Simulation summary

Within r²SCAN, the Sm-Rh compound Sm7Rh3 [P6_3mc, hexagonal] is found to have a modulus of rigidity of 20 GPa and an elastic modulus (E) of 53 GPa.

the (10-14) Dy2CO surface [R-3m, rhombohedral] was studied in r²SCAN, where its E_vac − EF equals 3.00 eV.

magnesium scandium telluride (MgSc2Te4) [C2/m, monoclinic] (temperature: 300) was studied in HSE06, where its maximum directional lattice thermal conductivity κ_lat at T = 300 K (BTE with HSE06 force constants) equals 3.70 W/mK, its isotropic average of κl at 300 K in the absence of isotopic disorder (HSE06 Boltzmann transport calculation) equals 2.86 W/mK, its 4-phonon to total scattering rate ratio τ_4ph⁻¹/τ_tot⁻¹ for heat-carrying modes at 300 K (HSE06) equals 5.67 %, its phonon MFP at 50% of cumulative κL at 300 K from the HSE06 Boltzmann transport equation equals 29.0 nm, its κph(300 K) along a from HSE06 Boltzmann transport calculations equals 2.08 W/mK and its κ_lat along the b axis at 300 K from the phonon Boltzmann equation in HSE06 equals 3.70 W/mK.

Within HSE06, Zn2Cd2TeSe3 [C2, monoclinic] is found to have a computed direct gap Eg^dir of 1.78 eV and a computed Eg (with SOC) of 1.61 eV.

Within HSE06, barium trisulfide [P-42_1m, tetragonal] is found to have a computed direct gap Eg^dir of 2.48 eV and a computed Eg (with SOC) of 2.45 eV. When BaS3 (P-421m) is measured, the optical gap is 2.6 eV (give or take 0.1, at room temperature, from a Tauc plot of transmittance, on a polycrystalline film).

Within r²SCAN+rVV10, CuHgSeI [Pbam] is found to have a computed band gap of 1.12 eV.

Y2IrGa [P21/m] was studied in anisotropic Eliashberg theory in r²SCAN, where its Tc (anisotropic Eliashberg, r2SCAN) equals 2.7 K.

barium tin antimonide (Ba4SnSb) [I4_1/amd, tetragonal] was studied in r²SCAN+rVV10, where its optical transmission window width above the lowest-energy plasmon equals 0.31 eV, its bandwidth of hyperbolic dispersion equals 0.00 eV, its CIE 1976 a,b chroma equals 6, its lightness index L* equals 64.8, its CIELAB a* equals 2 and its b* equals -5.